Computed values

## C15 HfNi2 (Fd-3m)
PET-OMat-S (machine-learned potential) results
V/N: 14 Å³/atom
experiment: volume = 13.72 Å³/atom (diffraction)

## Ge<sub>5</sub>Si<sub>3</sub> (Cm), uniaxial strain ∥ [100]: +1.5%
GGA-PBEsol results
calculated bandgap energy: 0.3 eV